1. CO2 (space group P42/mnm), started as P42/mnm: HSE06+D3 (remark: doubtful: two programs disagree under rVV10) cell volume per atom 15.2 Å³ per atom [measured: CO2 (Pa-3): volume 14.82 Å³/atom (150 K, diffraction)]
2. triclinic Ag5 Al4 (space group P1̄, no. 2): EAM (force field) lowest q = 0 optical phonon frequency ν_opt (minus sign if imaginary) 61.95 1/cm